{"formula": "LuScTa2O8", "sg": "P2, monoclinic", "case": "(001)-plane biaxial strain: -1.6%", "xc": "GGA-PBE", "computed minimum vertical band gap [eV]": 4.137}
{"formula": "Mg3H4O5", "sg": "P-3m1, trigonal", "xc": "PBE0", "computed minimum vertical band gap [eV]": 6.532}
{"formula": "Sb2SeTe2", "case": "two-dimensional crystal, in-plane εxx = εyy = -3%", "xc": "HSE", "computed minimum vertical band gap [eV]": 1.181}
{"formula": "ordered Hf0.25Zr0.5Ti0.25O2", "sg": "C222, orthorhombic", "case": "(001)-plane biaxial strain: +3.6%", "xc": "RPBE", "computed minimum vertical band gap [eV]": 3.146}
{"formula": "ordered Na0.5Li0.5O", "sg": "P63/mmc, hexagonal", "xc": "HSE06@PBE", "computed minimum vertical band gap [eV]": 4.428}
{"formula": "Pb2TiSnO6", "sg": "Pmm2, orthorhombic", "case": "(001)-plane biaxial strain: +2.4%", "xc": "PBE0", "computed minimum vertical band gap [eV]": 4.014}
{"formula": "LaNbO4", "sg": "P21/c", "observed": "LaNbO4 (monoclinic fergusonite, C2/c): band gap 4.35 eV (powder, UV-vis diffuse reflectance)", "xc": "HSE06@PBE", "computed minimum vertical band gap [eV]": 4.029}
{"formula": "YLuTa2O8", "sg": "C2, monoclinic", "case": "[010] axis strained uniaxially by +1%", "xc": "GGA-PBEsol", "computed minimum vertical band gap [eV]": 4.064}